Calculated properties

1. MgMnB₂O₅ [P-1, no. 2]: DFT (r2SCAN) largest atomic moment 4.09 μB, magnetisation 0.00 T, lead of parallel spins over the best other order -23 meV per magnetic atom
2. full-Heusler Co₂MnSn: DFT (r2SCAN) largest atomic moment 3.40 μB, magnetisation 1.15 T, size of the spin polarisation at Fermi level 29 %, lead of parallel spins over the best other order 103 meV per magnetic atom; vs measured: ordered moment 3.6 μB (L2_1, for Mn); Co2MnSn (Fm-3m): saturation magnetisation 0.993 T (298 K, effective magnetisation, includes small anisotropy contribution; 100 nm film, ferromagnetic resonance)
3. pyrochlore Y₂Cr₂O₇: DFT (r2SCAN) largest atomic moment 1.73 μB, magnetisation 0.38 T, lead of parallel spins over the best other order 22 meV per magnetic atom
4. Ni₃O₂(O₂)₃ [R-3, no. 148]: DFT (r2SCAN) largest atomic moment 1.10 μB, magnetisation 0.47 T, size of the spin polarisation at Fermi level 100 %, lead of parallel spins over the best other order 20.6 meV per magnetic atom
5. Ca2NiC [P-6m2]: DFT (r2SCAN) largest atomic moment 0.11 μB, magnetisation 0.04 T, size of the spin polarisation at Fermi level 32 %, lead of parallel spins over the best other order 8.2 meV per magnetic atom
6. FeNbTe₃ [P2₁/m, no. 11]: r2SCAN+rVV10 largest atomic moment 2.85 μB, magnetisation 0.00 T, size of the spin polarisation at Fermi level 0.00 %, lead of parallel spins over the best other order -80 meV per magnetic atom
7. Ce3PI3 [I4132]: DFT (r2SCAN) (remark: the magnetic order is undecided) largest atomic moment 1.11 μB, magnetisation 0.19 T, size of the spin polarisation at Fermi level 13 %, lead of parallel spins over the best other order 6 meV per magnetic atom
8. CoTi2O5 [Cmcm]: hybrid DFT (HSE06) largest atomic moment 2.56 μB, magnetisation 0.00 T, lead of parallel spins over the best other order -12 meV per magnetic atom
9. Hf₈Ti₂FeSb₅ [I422, no. 97]: DFT (r2SCAN) (remark: the magnetic order is undecided) largest atomic moment 2.51 μB, magnetisation 0.08 T, size of the spin polarisation at Fermi level 20 %, lead of parallel spins over the best other order 1 meV per magnetic atom
10. HoTiGe [P4/nmm, no. 129]: DFT (r2SCAN) (remark: 4f moments left out) largest atomic moment 0.73 μB, magnetisation 0.09 T, size of the spin polarisation at Fermi level 32 %, lead of parallel spins over the best other order 5 meV per magnetic atom; vs measured: ordered moment 10 μB (for Ho, at 2 K, by neutron diffraction, on a powder)
11. UGaGe2 [P4/mmm]: DFT (r2SCAN) largest atomic moment 1.88 μB, magnetisation 0.00 T, size of the spin polarisation at Fermi level 0.00 %, lead of parallel spins over the best other order -75 meV per magnetic atom
12. CaMoO3 [Pnma]: r2SCAN+U largest atomic moment 1.02 μB, magnetisation 0.00 T, lead of parallel spins over the best other order -62 meV per magnetic atom
13. LaGd3Mo6O24 [P1]: DFT (r2SCAN) (remark: the magnetic order is undecided) largest atomic moment 6.89 μB, magnetisation 0.51 T, lead of parallel spins over the best other order 0.0 meV per magnetic atom
14. Ni2Te4I [C2/m]: r2SCAN+rVV10 (remark: the magnetic order is undecided) largest atomic moment 0.59 μB, magnetisation 0.05 T, size of the spin polarisation at Fermi level 43 %, lead of parallel spins over the best other order 0.0 meV per magnetic atom
15. Mn₃ReO₆ [Pc, no. 7]: DFT (r2SCAN) (remark: the magnetic order is undecided) largest atomic moment 3.96 μB, magnetisation 0.43 T, size of the spin polarisation at Fermi level 100 %, lead of parallel spins over the best other order -60 meV per magnetic atom; vs measured: Mn3ReO6 (P21/c): ordered moment 4.5 μB (for Mn, 10 K, powder neutron diffraction)
16. RuNb₇Si₈O₃₂ [I-42m, no. 121]: DFT (r2SCAN) (remark: the magnetic order is undecided) largest atomic moment 2.96 μB, magnetisation 0.02 T, size of the spin polarisation at Fermi level 100 %, lead of parallel spins over the best other order -4 meV per magnetic atom